When β-Ti3Au (+1.6% biaxial (001) strain at constant perpendicular cell length) is calculated with r²SCAN, the frequency of the lowest Γ-point optical mode (negative values denote imaginary frequencies) is 99.76 cm⁻¹. When Ge3Si (P-6m2) (-3% strain applied along the [0001] axis) is calculated with DFT-LDA, the frequency of the lowest Γ-point optical mode (negative values denote imaginary frequencies) is 47.54 cm⁻¹. When Cu2CoAuP2 (Pmn21) is calculated with PET-OMat-S (machine-learned potential), the frequency of the lowest Γ-point optical mode (negative values denote imaginary frequencies) is 31.30 cm⁻¹. We ran GGA-PBE on cubic perovskite KMgF3 (Pm-3m) ((110)-plane biaxial strain: +1%) and found that its frequency of the lowest Γ-point optical mode (negative values denote imaginary frequencies) is 133.6 cm⁻¹, its ε_∞ (isotropic average) is 2.045 and its mean long-wavelength refractive index is 1.430. When unstrained KMgF3 (Pm-3m) is measured, the electronic permittivity is 1.85 (single crystal, infrared reflectivity at room temperature) and the refractive index is 1.404 (powder, at 589 nm, grain immersion). We ran DFT-LDA on marcasite-type FeSe2 (+1.5% strain applied along the [001] axis) (remark: doubtful) and found that its frequency of the lowest Γ-point optical mode (negative values denote imaginary frequencies) is 155.6 cm⁻¹. We ran PET-OMat-S (machine-learned potential) on Cu3PSb (Pmm2) and found that its frequency of the lowest Γ-point optical mode (negative values denote imaginary frequencies) is 64.81 cm⁻¹. When SnSi2 (Imm2) (lattice fixed to that of GeSi2) is calculated with PET-MAD-S 1.6 (machine-learned potential), the frequency of the lowest Γ-point optical mode (negative values denote imaginary frequencies) is 49.93 cm⁻¹. When MgCu4O5 (I-4) is calculated with MACE-MPA-0 (machine-learned potential), the frequency of the lowest Γ-point optical mode (negative values denote imaginary frequencies) is 81.42 cm⁻¹. We ran GGA-PBE on MgAl2O4 (R3m) ((0001)-plane biaxial strain: -1.5%) and found that its frequency of the lowest Γ-point optical mode (negative values denote imaginary frequencies) is 224.6 cm⁻¹, its ε_∞ (isotropic average) is 3.112, its mean long-wavelength refractive index is 1.764 and its birefringence Δn (n_e − n_o) is 0.006. As measured, unstrained MgAl2O4 (Fd-3m) has an electronic permittivity of 2.77 (300 K, infrared reflectance). As measured, unstrained MgAl2O4 (spinel, Fd-3m) has a refractive index of 1.71 (at 589 nm, natural gemstone). When In4AsSb3 (P-43m) (lattice fixed to that of Ga4AsSb3) is calculated with GGA-PBEsol, the frequency of the lowest Γ-point optical mode (negative values denote imaginary frequencies) is -44.30 cm⁻¹. We ran GGA-PBEsol on CaZn2P2 (P-3m1) ((10-10)-plane biaxial strain: -3%) and found that its frequency of the lowest Γ-point optical mode (negative values denote imaginary frequencies) is 92.80 cm⁻¹. We ran GGA-PBE on Si2N2O (Cmc21) (at 5 GPa) and found that its frequency of the lowest Γ-point optical mode (negative values denote imaginary frequencies) is 198.1 cm⁻¹, its ε_∞ (isotropic average) is 3.387 and its mean long-wavelength refractive index is 1.840. In the lab, Si2N2O (sinoite, Cmc21) at ambient pressure shows a refractive index of 1.855 (at 589 nm, middle principal value).